DFT results

compound & space group & case & method & remark & result & experiment \\
\hline
TiPd7 & Fm-3m & -1.5% biaxial strain in the (001) plane & GFN1-xTB (tight binding) & without LO-TO splitting & highest Γ-point phonon frequency 214 1/cm & - \\
SnCaO3 & R-3 & uniaxial strain ε = -2% along [11-20] & CAM-B3LYP & - & minimum optical phonon frequency ω_min at the Γ point (imaginary modes negative) 160.9 1/cm & - \\
TiHf3N4Br4 & Pm & - & r2SCAN+D3(BJ) & - & electron band mass 1.19 mₑ & - \\
RuW3 & Immm & - & PET-MAD-S 1.6 (machine-learned potential) & - & mean atomic volume 15.4 A^3/atom & - \\
Tl4Cu3AgS4 & I-42m & - & rVV10 & doubtful & electron band mass 0.16 mₑ & - \\
BAl3Sb4 & R3m & - & MACE-MPA-0 (machine-learned potential) & without LO-TO splitting & highest Γ-point phonon frequency 452 1/cm & - \\
InGaN2 & R3m & +2% biaxial strain in the (0001) plane & hybrid DFT (HSE06) & - & calculated Eg (direct) 1.178 eV & In0.5Ga0.5N (alloy, wurtzite, P63mc): band gap = 1.75 eV (film, 295 K, optical absorption) \\
Cd3MgSe2Te2 & Cmm2 & - & DFT (PBEsol) & - & harmonic average of the effective mass of holes over crystal directions 0.216 mₑ; G_VRH 13.92 GPa; E_Hill 37.81 GPa; Voigt-Reuss-Hill Poisson ratio ν_VRH 0.358; longitudinal wave velocity of the polycrystalline aggregate 3.471 km s⁻¹ & - \\
ReTiV2S8 & Pmm2 & - & r2SCAN+D3(BJ) & - & D(E) averaged from about 0.4 eV below to about 0.4 eV above EF 0.198 states/eV per atom; degree of spin polarisation around EF 50.78 %; max. atomic spin moment ms 0.900 Bohr magnetons & - \\
Fr2NbSeICl4 & I4mm & - & DFT (PBEsol) & - & bulk modulus B 10 GPa & - \\
TaSi & Pnma & - & r2SCAN-L & - & formation energy from the elements -0.32 eV per atom & - \\
CoIrMnGe & F-43m & - & DFT (PBEsol) & without LO-TO splitting & highest Γ-point phonon frequency 251 1/cm & - \\